According to r2SCAN+U, gaspéite (NiCO₃) has a lattice constant a of 4.608 Å and a lattice constant c of 14.694 Å. Experiment gives it a = 4.598, c = 14.723 Å (calcite type, 299 K, X-ray diffraction).

According to r²SCAN, ReCl₃ in No. 166 (remark: it relaxed far from the starting structure) has a lattice constant a of 10.286 Å and a lattice constant c of 22.206 Å. As measured, ReCl3 (R-3m) has a = 10.33, c = 20.36 Å (diffraction).

According to HSE06+D3, Ni2ZrSn in Fm-3m has a lattice constant a of 6.159 Å. As measured, it has a = 6.276 Å (diffraction).

According to r²SCAN, V₅Ge₃ in No. 140 has a lattice constant a of 9.584 Å and a lattice constant c of 4.824 Å. In the lab, it shows a = 9.566, c = 4.841 Å (polycrystal, powder X-ray diffraction).

According to r2SCANh, rock-salt YSb in No. 225 has a lattice constant a of 6.209 Å. Measurements on it find a = 6.165 Å (NaCl type).

According to r²SCAN, D024 ZrPd3 in P63/mmc has a lattice constant a of 5.646 Å and a lattice constant c of 9.279 Å. Measurements on ZrPd3 (P63/mmc) find a = 5.612, c = 9.235 Å (DO24).

According to r²SCAN, V₂NaO₄ in No. 15 has a lattice constant a of 11.713 Å, a lattice constant b of 5.759 Å, a lattice constant c of 5.067 Å and a cell angle β of 107.37 degrees.

At the MS2 level, fcc Ca shows a lattice constant a of 5.529 Å. Experimentally, it has a = 5.601 Å (298 K, diffraction).

At the r2SCAN+D3 level, ZrCa₃Si₂O₉ in No. 14 shows a lattice constant a of 7.351 Å, a lattice constant b of 10.137 Å, a lattice constant c of 10.388 Å and a cell angle β of 91.06 degrees.

At the HSEsol level, scheelite-type MoCaO₄ in No. 88 shows a lattice constant a of 5.183 Å and a lattice constant c of 11.260 Å. As measured, it has a = 5.23, c = 11.44 Å.

According to BLYP, CuAl2-type Fe₂B has a lattice constant a of 5.105 Å and a lattice constant c of 4.315 Å. Experiment gives Fe2B (I4/mcm) a = 5.109, c = 4.249 Å (tetragonal I4/mcm, 0 K).

According to AM05, hexagonal La₂O₃ in No. 164 has a lattice constant a of 3.907 Å and a lattice constant c of 6.064 Å. In the lab, it shows a = 3.935, c = 6.128 Å.

At the revPBE level, Nd₂Te₃ in No. 62 shows a lattice constant a of 12.445 Å, a lattice constant b of 4.468 Å and a lattice constant c of 12.160 Å. In the lab, it shows a = 12.186, b = 4.387, c = 11.869 Å (153 K, diffraction, on the paper's own axes).

At the PBE+D3 level, cubic Co₃O₄ (remark: D3 may have made this false) shows a lattice constant a of 8.057 Å. Measurements on it find a = 8.08 Å (spinel).

According to GGA-PBE, Li₂B₄O₇ in No. 110 has a lattice constant a of 9.560 Å and a lattice constant c of 10.912 Å. In experiments on it, a = 9.477, c = 10.286 Å (tetragonal).

According to vdW-DF2, Li2MoO4 in R-3 has a lattice constant a of 14.543 Å and a lattice constant c of 9.702 Å. Experiment gives it a = 14.338, c = 9.588 Å.

According to r2SCAN+D4, Cs2CdGe3Se8 in P212121 has a lattice constant a of 7.754 Å, a lattice constant b of 12.812 Å and a lattice constant c of 17.900 Å. In the lab, Cs2CdGe3Se8 (P212121) shows a = 7.705, b = 12.682, c = 17.821 Å (293 K, diffraction, on the paper's own axes).

According to r2SCANh, Sn₂Co₃S₂ in No. 166 has a lattice constant a of 5.437 Å and a lattice constant c of 13.244 Å. When it is measured, a = 5.375, c = 13.189 Å (powder XRD).

According to optB88-vdW, InCuTe₂ in No. 122 has a lattice constant a of 6.285 Å and a lattice constant c of 12.620 Å. As measured, it has a = 6.16 Å (chalcopyrite, X-ray diffraction).

According to r²SCAN, Tl₂Cd₂S₃O₁₂ in No. 198 has a lattice constant a of 10.397 Å. When Tl2Cd2S3O12 (P213) is measured, a = 10.374 Å (diffraction).

According to r²SCAN, GdB₆ in No. 221 has a lattice constant a of 4.101 Å. In experiments on it, a = 4.13 Å (CaB6 type (D21)).

According to PBE+D3, LiOH in No. 129 has a lattice constant a of 3.512 Å and a lattice constant c of 4.095 Å. In experiments on LiOH (P4/nmm), a = 3.55, c = 4.33 Å (PH4I type (B10)).

According to revPBE, Mn₂BaSb₂ in No. 139 has a lattice constant a of 4.432 Å and a lattice constant c of 14.329 Å. When it is measured, a = 4.397, c = 14.33 Å (tetragonal ThCr2Si2-type, single crystal, 300 K, single-crystal XRD).

According to vdW-DF-cx, HoVO4 in I41/amd has a lattice constant a of 7.091 Å and a lattice constant c of 6.239 Å. In experiments on it, a = 7.06, c = 6.25 Å (diffraction).

At the r2SCANh level, defect chalcopyrite Ga₂ZnS₄ shows a lattice constant a of 5.311 Å and a lattice constant c of 10.385 Å. When it is measured, a = 5.274, c = 10.44 Å (defect chalcopyrite, 298 K, structure assignment uncertain).

According to r²SCAN, CsYHgSe3 in Cmcm has a lattice constant a of 4.272 Å, a lattice constant b of 16.135 Å and a lattice constant c of 11.122 Å. When it is measured, a = 4.223, b = 15.839, c = 10.997 Å (153 K, diffraction, on the paper's own axes).

At the revPBE+D3 level, alpha-GeS (remark: D3 may have made this false) shows a lattice constant a of 10.692 Å, a lattice constant b of 3.688 Å and a lattice constant c of 4.366 Å. Experiment gives it a = 10.44, b = 3.65, c = 4.3 Å (diffraction, on the paper's own axes).

According to optB86b-vdW, ferroelectric Sn₂P₂S₆ has a lattice constant a of 6.563 Å, a lattice constant b of 7.458 Å, a lattice constant c of 11.268 Å and a cell angle β of 124.21 degrees. In the lab, Sn2P2S6 (Pc) shows a = 6.523 Å (293 K, X-ray powder diffraction, on the paper's own axes).

According to DFT-LDA, rock-salt HfC has a lattice constant a of 4.573 Å. As measured, HfC (Fm-3m) has a = 4.64 Å (powder, X-ray diffraction).

At the rVV10 level, B4C in Cm shows a lattice constant a of 8.776 Å, a lattice constant b of 5.615 Å, a lattice constant c of 5.066 Å and a cell angle β of 118.84 degrees.

According to r²SCAN, LaCsP₄O₁₂ in No. 4 has a lattice constant a of 7.262 Å, a lattice constant b of 9.340 Å, a lattice constant c of 8.883 Å and a cell angle β of 99.41 degrees.

According to GGA-PBEsol, AlB2-type ScB₂ has a lattice constant a of 3.125 Å and a lattice constant c of 3.486 Å. Measurements on ScB2 (P6/mmm) find a = 3.15, c = 3.52 Å (diffraction).